HSE06 hybrid DFT predicts that K2SiB6P (space group R-3m) has a calculated band gap of 3.23 eV.

an optimally tuned hybrid with spin-orbit coupling predicts that cubic Rb3YCl6 (space group Fm-3m, cubic) has a calculated band gap of 8.44 eV.

HSE06 hybrid DFT gives rhombohedral NaCrN2 (space group R-3m, rhombohedral) a calculated band gap of 0.09 eV.

HSE06 hybrid DFT gives Li4CaMgO4 (space group P-3m1) a calculated band gap of 6.08 eV.

HSE06 hybrid DFT gives cubic CsBi3F10 (space group Fm-3m, cubic) a calculated band gap of 5.66 eV.

r2SCAN meta-GGA gives Ti4Cu2Al3B10 (space group Cmmm) (no spin) a calculated band gap of 0.00 eV.

HSE06 hybrid DFT gives trigonal PbCdTeO6 (space group P312, trigonal) a calculated band gap of 2.15 eV.

HSE06 hybrid DFT predicts that orthorhombic BaSrHf2O6 (space group Imm2, orthorhombic) has a calculated band gap of 5.49 eV.

HSE06 hybrid DFT gives tetragonal Ba3SiO5 (space group I4/mcm, tetragonal) a calculated band gap of 5.01 eV.

r2SCAN+rVV10 predicts that cubic BeAl2S4 (space group Fd-3m, cubic) has a calculated band gap of 2.64 eV.

HSE06 hybrid DFT gives gamma-MnSe a calculated band gap of 3.28 eV. In experiments on MnSe (P63mc), the band gap is 3.5 eV (nanostructure, optical gap).

r2SCAN+rVV10 gives orthorhombic Ba2CuTcO5 (space group Pmmm, orthorhombic) a calculated band gap of 0.00 eV.

r2SCAN meta-GGA predicts that Ba2LaPuO6 (space group Fm-3m) has a calculated band gap of 1.09 eV.

r2SCAN+rVV10 predicts that monoclinic Na2LaBiS4 (space group C2, monoclinic) has a calculated band gap of 1.60 eV.

HSE06 hybrid DFT gives monoclinic LiTeO2Br (space group P21/m, monoclinic) a calculated band gap of 3.52 eV.

DFT (PBE) gives full-Heusler Fe2CrSi a calculated band gap of 0.00 eV.

DD-r2SCANH with spin-orbit coupling gives rhombohedral TlAsF6 (space group R-3m, rhombohedral) a calculated band gap of 8.44 eV.

HSE06 hybrid DFT predicts that monoclinic Na2BaSi2N4 (space group C2, monoclinic) has a calculated band gap of 3.21 eV.

HSE06 hybrid DFT predicts that rock-salt EuO has a calculated band gap of 0.22 eV. Experimentally, EuO (Fm-3m) has an optical gap of 1.12 eV (rock salt, 4f-5d absorption edge).

DFT (PBE) gives tetragonal LaPt2Si2 (space group I4/mmm, tetragonal) a calculated band gap of 0.00 eV. In experiments on LaPt2Si2 (CaBe2Ge2 type, P4/nmm), the band gap is 0 eV (a metal, no gap).

r2SCANh predicts that monoclinic LiScTiO4 (space group C2, monoclinic) has a calculated band gap of 3.90 eV.

HSE06 hybrid DFT gives W2CCl2 (space group P-3m1) a calculated band gap of 0.93 eV.

HSE06 hybrid DFT predicts that K4NaTe3 (space group I4/m) has a calculated band gap of 0.83 eV.

HSE06 hybrid DFT gives hexagonal Cs3AuO (space group P63/mmc, hexagonal) a calculated band gap of 2.44 eV.

GW (G₀W₀@r2SCAN) gives rhombohedral CaGeSe2 (space group R-3m, rhombohedral) a calculated band gap of 2.16 eV.

r2SCAN meta-GGA predicts that hexagonal Na2AuNbO2 (space group P-6m2, hexagonal) has a calculated band gap of 0.00 eV.

DFT (PBE) gives monoclinic NaSr2RuO6 (space group P21/c, monoclinic) a calculated band gap of 0.00 eV.

HSE06 hybrid DFT gives orthorhombic Ag3PS4 (space group Pmn21, orthorhombic) a calculated band gap of 2.34 eV. When it is measured, the optical gap is 2.43 eV (at room temperature, by diffuse reflectance).

HSE06+D3 gives Cs2Hg3Ge2 (space group I213) a calculated band gap of 0.59 eV.

DFT (PBE) predicts that cubic Sc4CuIn3 (space group Im-3m, cubic) has a calculated band gap of 0.00 eV.

r2SCAN meta-GGA gives hexagonal TaCo3Si2 (space group P6/mmm, hexagonal) a calculated band gap of 0.00 eV.

HSE06 hybrid DFT gives orthorhombic FrAcSeBr2 (space group Pnma, orthorhombic) a calculated band gap of 3.68 eV.